First-principles data

TM predicts that orthorhombic WAu5 (No. 65) has a theoretical energy gap of 0.00 eV.
r2SCAN meta-GGA predicts that Ag3P11 (Cm) (-4.5% biaxial strain in the (001) plane, other dimensions held) has a theoretical energy gap of 0.78 eV.
As measured, GeO2 (rutile, P42/mnm) has a band gap of 4.68 eV (10 K, optical absorption). HSE06 hybrid DFT predicts that GeO2 (C2/m) has a theoretical energy gap of 5.60 eV.
r2SCAN meta-GGA gives tetragonal Mg4In3Ge (No. 123) a theoretical energy gap of 0.00 eV.
HSE12 predicts that PbMgZn2Te4 (P3m1) has a theoretical energy gap of 1.80 eV.
evGW0@r2SCAN gives tetragonal Sr2PdH4 (No. 139) (on the lattice of Ca2PdH4) a theoretical energy gap of 1.29 eV.
PBEsol+D3(BJ) gives triclinic C8H12P4 (No. 2) (at 3 GPa) a theoretical energy gap of 1.77 eV.
WC gives orthorhombic RuNi5Si6 (No. 25) a theoretical energy gap of 0.00 eV.
AM05+U gives cubic CsNiF3 (cesium nickel trifluoride) (No. 221) a theoretical energy gap of 4.31 eV.
B3PW91 predicts that monoclinic BiAs7S12 (No. 6) (-1.6% biaxial strain in the (010) plane) has a theoretical energy gap of 2.00 eV.
rev-vdW-DF2 gives trigonal Mg2Al2S2Se3 (No. 164) a theoretical energy gap of 1.38 eV.
GGA-PBEsol gives monoclinic TaWMo3 (No. 8) (-3.6% biaxial strain in the (001) plane, other dimensions held) a theoretical energy gap of 0.00 eV.
HSE06 hybrid DFT gives rhombohedral PuO (No. 166) (+2.4% uniaxial strain along [1-100], other dimensions held) (remark: doubtful: the cells may be in different spin or electronic states, so their differences needn't come from the stated change) a theoretical energy gap of 0.00 eV.
DFT-LDA predicts that Te3As4 (R-3m) (+2.4% biaxial strain in the (0001) plane) has a theoretical energy gap of 0.00 eV.
GW (G0W0 from r2SCAN) predicts that BaMg2Si2O7 (C2/c) (+2% uniaxial strain along [100]) has a theoretical energy gap of 7.21 eV.
HSE06 hybrid DFT gives Rb3Na6SbAs2O12 (I222) a theoretical energy gap of 4.80 eV.
optB86b-vdW predicts that monoclinic HfTiTa2Si8 (No. 3) (+6.75% shear strain between [001] and [010]) has a theoretical energy gap of 0.00 eV.
DFT-LDA gives rhombohedral LiAlPb2O6 (No. 146) a theoretical energy gap of 0.98 eV.
HSE06 hybrid DFT predicts that trigonal IrC6N6H3 (No. 162) has a theoretical energy gap of 6.97 eV.
Experiment gives HfO2 (phase not stated) a band gap of 5.78 eV. GGA-PBEsol gives HfO2 (Pa-3) a theoretical energy gap of 3.84 eV.
HSE06 hybrid DFT predicts that monoclinic IrSbSe (No. 14) has a theoretical energy gap of 0.88 eV.
r2SCAN meta-GGA gives fluorite-type nickel disilicide (-0.75% biaxial strain in the (001) plane) a theoretical energy gap of 0.00 eV.
HSE06 hybrid DFT predicts that tetragonal Y5AgSe8 (No. 82) (+2.25% shear strain between [001] and [100]) has a theoretical energy gap of 2.33 eV.
HSE06 hybrid DFT gives rhombohedral MgHg6S7 (No. 160) a theoretical energy gap of 0.73 eV.
DD-PBE0 gives triclinic C28H30O2S2 (No. 2) (at 1.5 GPa) a theoretical energy gap of 2.12 eV.
HSE06 hybrid DFT gives rhombohedral CrNi3S6 (No. 148) (on the lattice of CrMn3S6) a theoretical energy gap of 0.00 eV.
DFT-LDA predicts that cubic Cs2LiYI6 (No. 225) (+2% uniaxial strain along [110], other dimensions held) has a theoretical energy gap of 2.87 eV.
r2SCAN+rVV10 predicts that orthorhombic Pd2Pt4Ge3 (No. 38) (-1% uniaxial strain along [010]) has a theoretical energy gap of 0.00 eV.
r2SCAN meta-GGA predicts that triclinic WMoRu5Ir (No. 1) has a theoretical energy gap of 0.00 eV.
DD-r2SCANH predicts that triclinic C6H6N2O2Te (No. 2) has a theoretical energy gap of 4.18 eV.
r2SCAN+rVV10 gives trigonal Ge3S2Te4 (No. 156) (-0.5% biaxial strain in the (0001) plane) a theoretical energy gap of 0.00 eV.
HSEsol gives orthorhombic ScTiNb2Si2 (No. 46) a theoretical energy gap of 0.00 eV.